{"compound": "hexagonal delafossite ScCuO2", "method": "DFT (r2SCAN)", "computed direct band gap [eV]": 2.623, "measured": "ScCuO2 (3-layer polytype, R-3m): optical gap 3.88 eV (powder, UV-vis absorption spectra)"}
{"compound": "In2AlPAs2", "space_group": "P3m1", "system": "at 1.5 GPa", "method": "MS1", "computed direct band gap [eV]": 0.856}
{"compound": "barium metasilicate", "space_group": "P2_12_12_1", "system": "-2.4% biaxial strain in the (001) plane", "method": "hybrid DFT (HSE06)", "computed direct band gap [eV]": 6.672, "median optical excitation energy [eV]": 13.33}
{"compound": "chalcopyrite CuGaSe2", "space_group": "I-42d", "system": "+2.4% shear strain between [110] and [001]", "method": "EV93", "computed direct band gap [eV]": 0.579, "measured": "unstrained CuGaSe2 (chalcopyrite, I-42d): band gap 1.66 eV"}
{"compound": "NaIn3Sb2Te2", "space_group": "P-4m2", "system": "on the lattice of AgIn3Sb2Te2", "method": "B3LYP", "computed direct band gap [eV]": 1.393}
{"compound": "KAg3CdC6N6", "space_group": "P312", "system": "+0.5% biaxial strain in the (0001) plane", "method": "PBE0", "computed direct band gap [eV]": 4.327}
{"compound": "In2ZrCl6", "space_group": "P-31m", "method": "r2SCAN+rVV10", "computed direct band gap [eV]": 2.402}
{"compound": "LaSeCl", "space_group": "Pnma", "method": "DFT (r2SCAN)", "computed direct band gap [eV]": 1.710}
{"compound": "C22H18N4O6S2", "space_group": "P21/c", "system": "+1.5% uniaxial strain along [100]", "method": "HSE06+D3", "computed direct band gap [eV]": 2.160}
{"compound": "C18H10Se2", "space_group": "P2_1/c", "method": "GW (G0W0 from r2SCAN)", "computed direct band gap [eV]": 3.821}
{"compound": "SrHfGe2O6", "space_group": "F-43m", "method": "r2SCAN+rVV10", "computed direct band gap [eV]": 2.754}
{"compound": "BrI", "space_group": "Cmcm", "system": "-3% biaxial strain in the (001) plane, other dimensions held", "method": "revPBE0", "computed direct band gap [eV]": 3.217}
{"compound": "scandium tantalate", "space_group": "Cmmm", "method": "DFT (LDA)", "computed direct band gap [eV]": 2.526}
{"compound": "Mg2Cd4Se5S", "space_group": "P1", "system": "on the lattice of Mg2Hg4Se5S", "method": "r2SCANh", "computed direct band gap [eV]": 2.243}
{"compound": "rutile hafnium dioxide", "space_group": "P4_2/mnm", "method": "B3LYP", "computed direct band gap [eV]": 5.936, "measured": "HfO2 (monoclinic, P21/c): smallest direct gap 5.61 eV (powder, 300 K, diffuse reflectance)"}
{"compound": "GaAl3BP5", "space_group": "R3m", "system": "-0.5% biaxial strain in the (10-10) plane", "method": "evGW0@r2SCAN", "computed direct band gap [eV]": 2.059}